DFT results

[PET-OMAD-S (machine-learned potential)] Ag₂HgI₄ in #111 (remark: without LO-TO splitting): ω_max(Γ) = 123 cm⁻¹
[DFT (PBEsol)] Cs2PbBr4 in C2/m, +1% biaxial strain in the (010) plane (remark: without LO-TO splitting): ω_max(Γ) = 123 cm⁻¹
[DFT (r2SCAN)] TiRhPtAu in #47 (remark: without LO-TO splitting): ω_max(Γ) = 207 cm⁻¹
[PET-OMAD-S (machine-learned potential)] SrIn₂P₂ in #166 (remark: without LO-TO splitting): ω_max(Γ) = 281 cm⁻¹
[r2SCAN+D3(BJ)-ATM] post-perovskite CaSnO₃, uniaxial strain ε = +2% along [100] (remark: without LO-TO splitting): ω_max(Γ) = 699 cm⁻¹
[DFT (r2SCAN)] EuIr₃B₂ in #191 (remark: without LO-TO splitting): ω_max(Γ) = 648 cm⁻¹
[hybrid DFT (HSE06)] Ti₂Pt in #139 (remark: without LO-TO splitting): ω_max(Γ) = 344 cm⁻¹
[EAM (force field)] CoPtAl₅ in #8 (remark: without LO-TO splitting): ω_max(Γ) = 316 cm⁻¹
[DFT (PBEsol)] Sn₂HfSiO₈ in #44 (remark: without LO-TO splitting): ω_max(Γ) = 807 cm⁻¹
[DFT (r2SCAN)] Mg₄Bi₂AsPO₁₂ in #38, under an applied pressure of 1.5 GPa (remark: without LO-TO splitting): ω_max(Γ) = 1116 cm⁻¹
[DFT (PBEsol)] Li2ZnPbO4 in I-42m (remark: without LO-TO splitting): ω_max(Γ) = 545 cm⁻¹
[DFT (r2SCAN)] BaCaCu₂P₂ in #164 (remark: without LO-TO splitting): ω_max(Γ) = 263 cm⁻¹
[DFT (PBEsol)] LiSc₂NbO₆ in #146, biaxially strained by +3% in the (0001) plane (remark: without LO-TO splitting): ω_max(Γ) = 695 cm⁻¹
[DFT (PBEsol)] Ga₂PSb in #160, biaxially strained by +1.2% in the (0001) plane (remark: without LO-TO splitting): ω_max(Γ) = 348 cm⁻¹
[hybrid DFT (HSE06)] SrP₃ in #12 (remark: without LO-TO splitting): ω_max(Γ) = 473 cm⁻¹
[hybrid DFT (HSE06)] Zr₂Zn₃In in #25 (remark: without LO-TO splitting): ω_max(Γ) = 236 cm⁻¹
[DFT (PBEsol)] NbZn2Ga in P4/mmm, -2.25% uniaxial strain along [100], other dimensions held (remark: without LO-TO splitting): ω_max(Γ) = 269 cm⁻¹
[PET-OMAD-S (machine-learned potential)] Cd₅Se₄Te in #12 (remark: without LO-TO splitting): ω_max(Γ) = 156 cm⁻¹
[DFT (PBEsol)] ZnSiO3 in C2/m (remark: without LO-TO splitting): ω_max(Γ) = 903 cm⁻¹
[DFT (PBEsol)] LaScCS in #160 (remark: without LO-TO splitting): ω_max(Γ) = 469 cm⁻¹
[r2SCAN+D3(BJ)] Hf₂SSe₂Te in #156, +1.5% uniaxial deformation along [11-20], cell otherwise fixed (remark: without LO-TO splitting): ω_max(Γ) = 291 cm⁻¹
[DFT (r2SCAN)] ZnS in P3m1, +2.4% biaxial strain in the (0001) plane, other dimensions held (remark: without LO-TO splitting): ω_max(Γ) = 328 cm⁻¹ [experiment: unstrained ZnS (F-43m): highest zone-centre phonon = 276.9 cm⁻¹ (inelastic neutron scattering at room temperature)]
[hybrid DFT (HSE06)] reidite (ZrSiO4) in I41/a (remark: without LO-TO splitting): ω_max(Γ) = 896 cm⁻¹ [experiment: highest zone-centre phonon = 887 cm⁻¹ (298 K, Raman)]
[DFT (r2SCAN)] ZnZrTa in #67 (remark: doubtful; without LO-TO splitting): ω_max(Γ) = 198 cm⁻¹
[DFT (r2SCAN)] MoAs₂ in #187, in the unit cell of CrAs₂ (remark: without LO-TO splitting): ω_max(Γ) = 389 cm⁻¹
[DFT (r2SCAN)] GeS₂ in #58 (remark: without LO-TO splitting): ω_max(Γ) = 468 cm⁻¹
[DFT (PBEsol)] monoclinic NiTi, uniaxial strain ε = +2% along [100] (remark: without LO-TO splitting): ω_max(Γ) = 261 cm⁻¹
[GFN1-xTB (tight binding)] In₄PAs₂Sb in #121 (remark: without LO-TO splitting): ω_max(Γ) = 328 cm⁻¹
[r2SCAN+rVV10] SnCdTe₂ in #156, biaxially strained by -1.5% in the (0001) plane (remark: without LO-TO splitting): ω_max(Γ) = 177 cm⁻¹
[DFT (PBEsol)] AgPN2 in I-42d (remark: without LO-TO splitting): ω_max(Γ) = 1060 cm⁻¹
[DFT (r2SCAN)] CrRh2 in Immm, on the lattice of MoRh2 (remark: doubtful; without LO-TO splitting): ω_max(Γ) = 185 cm⁻¹
[DFT (r2SCAN)] InAl2N3 in P3m1, +2.25% biaxial strain in the (10-10) plane (remark: without LO-TO splitting): ω_max(Γ) = 809 cm⁻¹